Computed values

| Compound | Symmetry | System | experiment | Method | Result |
|---|---|---|---|---|---|
| YScRu | P-62m | - | - | r²SCAN | interband part of Im ε(ω) at a photon energy of 0.5 eV 82; interband part of Im ε(ω) at a photon energy of 0.75 eV 52; interband part of Im ε(ω) at a photon energy of 1 eV 51; interband part of Im ε(ω) at a photon energy of 1.25 eV 29; interband part of Im ε(ω) at a photon energy of 1.5 eV 26; interband part of Im ε(ω) at a photon energy of 2 eV 26 |
| Y(HF)(BF4)2F | P21/m | - | - | r²SCAN | first-neighbor distance r(H–F) 0.96 Å; first-neighbor distance r(B–F) 1.35 Å; first-neighbor distance r(Y–F) 2.15 Å |
| BaTe4O9 | C2/c | - | volume = 16.88 Å³/atom (293 K, diffraction) | r²SCAN | mean atomic volume 17.1 Å^3/atom |
| LaPtSb | P63/mmc | - | - | r2SCAN+rVV10 | elastic stiffness constant C11 175 GPa; elastic stiffness constant C12 122 GPa; elastic stiffness constant C13 59.1 GPa; elastic stiffness constant C33 113 GPa; elastic stiffness constant C44 37.8 GPa |
| Ag2In2Te3Se | C2 | - | - | GW (G0W0 from r2SCAN) | quasi-particle pole strength at the valence band top 0.73; quasi-particle pole strength at the conduction band bottom 0.76 |
| Na2Ru(NO)(NO2)4(OH)·2H2O | C2/m | - | - | r²SCAN | first-neighbor distance r(H–O) 0.96 Å; first-neighbor distance r(N–O) 1.14 Å; first-neighbor distance r(Ru–N) 1.75 Å; first-neighbor distance r(Na–O) 2.33 Å |
| LaIr2Sn2 | P21/m | 193Ir Mössbauer spectrum | - | r²SCAN | site-averaged isomer shift δIS (rel. to Ir metal) 0.28 mm/s |
| MgMnP2O7 | C2 | - | - | r2SCAN+U | electric field gradient Vzz at Mg 0.89 ×10²¹ V/m²; electric field gradient asymmetry η at the magnesium nucleus 0.00; magnitude of the Mg quadrupole coupling constant 4.28 MHz; Mg NQR frequency ν_NQR (highest line) 1.28 MHz; electric field gradient Vzz at Mn 7.17 ×10²¹ V/m²; electric field gradient asymmetry η at the manganese nucleus 0.19 |
| Nb5RuIr4 | P4/mmm | - | - | r²SCAN | modulus of rigidity 87.1 GPa; elastic modulus 236 GPa; Poisson coefficient 0.35; density ρ 14 g cm⁻³; bulk modulus B 266 GPa; universal anisotropy factor AU 0.67 |
| Mg4ZnO4(OH)2 | P-3m1 | - | - | r2SCAN+rVV10 | average Bader volume of Mg 4.5 Å³; average Bader volume of Zn 8.5 Å³; average Bader volume of O 13.9 Å³; average Bader volume of H 2.2 Å³ |
| ordered AuGa0.5Al0.5Se2 | I-4 | - | - | r2SCAN+rVV10 | first-neighbor distance r(Al–Se) 2.40 Å; first-neighbor distance r(Ga–Se) 2.42 Å; first-neighbor distance r(Au–Se) 2.60 Å |
| C8H20N6O4S2 | P-1 | - | - | r2SCAN+rVV10 | E_above_hull 114 meV per atom; atomization energy per atom 4.26 eV per atom; density ρ 1.55 g cm⁻³ |
| Y3FeGe3 | C2/m | - | - | r²SCAN | D(EF) 0.42 per eV per atom |
| Y2In3Sn3 | Pmmm | - | - | r²SCAN | elastic stiffness constant C11 75.8 GPa; elastic stiffness constant C12 55.0 GPa; elastic stiffness constant C13 52.5 GPa; elastic stiffness constant C22 84.6 GPa; elastic stiffness constant C23 49.2 GPa; elastic stiffness constant C33 84.8 GPa |
| CaMnGe2O7 | C2 | - | - | r2SCAN+U | electron DOS mass mde 2.5 mₑ; Nc at 300 K 1e+20 cm⁻³; splitting between the lowest CB and the next like-spin CB 0.55 eV; spin splitting between the conduction band edges 1.52 eV; hole effective mass 5.2 mₑ; density of states effective mass of holes 4.9 mₑ |
| Zr6Zn23 | Fm-3m | - | - | r²SCAN | reflectance (λ = 450 nm) 54 %; reflectance (λ = 550 nm) 57 %; reflectance (λ = 633 nm) 55 %; reflectance (λ = 650 nm) 55 % |
| Ca3MgCu3 | Cmcm | - | - | r²SCAN | mean atoms-in-molecules (AIM) charge on Ca 1.29 e; mean atoms-in-molecules (AIM) charge on Mg 0.89 e; mean atoms-in-molecules (AIM) charge on Cu -1.59 e |
| Y2Pd6Ge | P-3m1 | - | - | r²SCAN | average Bader volume of Y 14.7 Å³; average Bader volume of Pd 19.4 Å³; average Bader volume of Ge 14.1 Å³ |
| Al(SeH)Se | Pma2 | - | - | r2SCAN+rVV10 shifted to the HSE06 gap | refractive index extrapolated to infinite wavelength 2.24; electronic part of the relative permittivity (εel) 5.03; 589 nm refractive index 2.34; birefringence in the long-wavelength limit 0.099; double refraction for 589 nm light 0.126; Abbe number 18 |
| Au5SnGe | P4/mmm | - | - | r²SCAN | width of the photon-energy range with hyperbolic dispersion 0.00 eV; mean interband ε″ (800–2500 nm) 42 |
| SrIr2In8 | Pbam | 193Ir Mössbauer parameters | - | r²SCAN | site-averaged isomer shift δIS (rel. to Ir metal) -0.99 mm/s |
| half-Heusler yttrium palladium bismuthide | F-43m | - | - | r²SCAN | heat of formation -1.05 eV per atom |
| Ca2Rh3 | Cmce | - | - | r²SCAN | magnetic moment 0.05 μB/atom |
| Ti5O2 | C2/c | - | - | r²SCAN | unscreened free-carrier plasma energy ħω_p 1.83 eV; smallest eigenvalue of the unscreened plasma frequency tensor 1.61 eV; position of the lowest plasmon resonance 15.31 eV; solar absorptance of an opaque sample 45 %; T_lum (film thickness 10 nm) 20 %; width of the photon-energy range with hyperbolic dispersion 0.00 eV |